DFT results

compound  symmetry  system  functional  remark  highest zone-center phonon [cm-1]  experimental value
rhombohedral GeTe  -  +1.5% biaxial strain parallel to (0001)  DFT (PBE)  without LO-TO splitting  129  unstrained GeTe (rhombohedral, R3m): highest zone-centre phonon 122 cm⁻¹ (A1 mode, Raman)
HfNF  F-43m  -  DFT (PBEsol)  without LO-TO splitting  544  -
t-ZrO2  -  uniaxially strained by -1.2% along [001]  MACE-MPA-0 (machine-learned potential)  without LO-TO splitting  604  unstrained ZrO2 (tetragonal, P42/nmc): highest zone-centre phonon 648 cm⁻¹ (powder, Raman spectroscopy)
InGaN2  R3m  -  r2SCAN meta-GGA  without LO-TO splitting  663  -
In2GaAlO6  P-6m2  under 4 GPa  SevenNet-l3i5 (machine-learned potential)  without LO-TO splitting  696  -
Zr3SiO8  P-43m  fixed Zr3TiO8 cell  DFT (PBEsol)  without LO-TO splitting  782  -
BaCaTi2O6  I-42m  on the lattice of SrCaTi2O6  r2SCAN meta-GGA  without LO-TO splitting  838  -
Tl2PdCl4  P4/mmm  -  MACE-MPA-0 (machine-learned potential)  without LO-TO splitting  304  highest zone-centre phonon 325.5 cm⁻¹ (powder, far-infrared absorption)
Rb2Ge2Br3I3  Cm  -  PET-OMat-S (machine-learned potential)  without LO-TO splitting  197  -
Al3InP4  P-43m  +1% [001] uniaxial strain, lateral dimensions fixed  PBE+D3(BJ)  without LO-TO splitting  431  -
Na2HCl  R-3m  -  PBEsol+D3(BJ)  without LO-TO splitting  698  -
HfZrI4Cl4  P2  -  DFT-LDA  without LO-TO splitting  374  -
RuCoAl2  Fm-3m  -2.4% [111] uniaxial strain, lateral dimensions fixed  DFT (PBE)  without LO-TO splitting  372  -
WZ InP  -  +1.6% [1-100] uniaxial strain, lateral dimensions fixed  GFN1-xTB (tight binding)  without LO-TO splitting  328  unstrained InP (zinc blende (B3), F-43m): highest zone-centre phonon 306.9 cm⁻¹ (confocal micro-Raman)
CdZnSSe  Pmm2  uniaxially strained by +0.8% along [001]  PET-MAD-S 1.6 (machine-learned potential)  without LO-TO splitting  275  -
CdHgI4  P-4m2  -  PBE+D3(BJ)  without LO-TO splitting  160  -